## monoclinic potassium gadolinium copper iodide KGdCuI5 in C2/c, No. 15
r2SCAN results
volume: 41.8 A^3/atom

## tetragonal Ce-Sc-Mn compound CeScMn4 in I-4m2, No. 119
r2SCAN results
largest site-resolved magnetic moment: 3.61 μB
magnetization: 0.05 T
absolute DOS spin polarization at E_F: 23 %

## hexagonal lanthanum aluminum silicide LaAlSi in P-6m2, No. 187
r2SCAN results
bulk modulus B: 80 GPa

## trigonal lithium zirconium arsenide Li3Zr4As5 in P-3m1, No. 164
r2SCAN results
volume: 17.9 A^3/atom

## orthorhombic Mn-Pt-In compound Mn2Pt3In2 in Cmm2, No. 35
r2SCAN results
largest site-resolved magnetic moment: 4.11 μB
magnetization: 0.00 T
absolute DOS spin polarization at E_F: 0.0 %
magnetic energy difference ΔE = E_other − E_FM (lowest-energy other order): -48 meV per magnetic atom

## monoclinic Pb2O5Se in C2/m, No. 12
r2SCAN+rVV10 results
shear modulus: 19 GPa
Young's modulus: 50 GPa

## rhombohedral BiBa2At in R-3m, No. 166
r2SCAN+rVV10 results
heat of formation: -1.49 eV atom⁻¹

## monoclinic wolframite-type copper(II) tungstate
PBEsol results
largest site-resolved magnetic moment: 0.55 μB
magnetization: 0.00 T
magnetic energy difference ΔE = E_other − E_FM (lowest-energy other order): -25 meV per magnetic atom
expt.: CuWO4 (P-1): ordered moment 0.67 μB (for Cu)